Calculated properties

Compound & Symmetry & Case & Method & Atomic volume [Å3/atom] & expt. \\
\hline
In$_{2}$S$_{3}$ & Cc & ε_[010] = -1.5%, uniaxial & r2SCAN & 26.3 & unstrained In2S3 (R-3c): volume 21.83 Å³/atom (diffraction) \\
Hf$_{2}$CrMn & Fm$\bar{3}$m & ε_[111] = -2%, uniaxial & PBEsol & 15.8 & - \\
Mg$_{2}$ZrPbO$_{6}$ & R3 & under biaxial strain of +2% in the (0001) plane & SCAN & 12.0 & - \\
W$_{3}$Se$_{2}$Te$_{4}$ & P$\bar{6}$m2 & under biaxial strain of -1% in the (0001) plane & rev-vdW-DF2 & 24.2 & - \\
Ca2HfTiO6 & I4/m & +1.6% uniaxial strain along [100] & SevenNet-0 (machine-learned potential) & 12.4 & - \\
B$_{2}$In$_{3}$N$_{4}$P & I$\bar{4}$m2 & - & r2SCAN & 12.7 & - \\
ScAl$_{3}$C$_{3}$ & P6$_{3}$/mmc & - & HSE06 & 11.5 & volume 11.68 Å³/atom (diffraction) \\
Pb4SSeTe2 & C2/m & - & SevenNet-0 (machine-learned potential) & 32.0 & - \\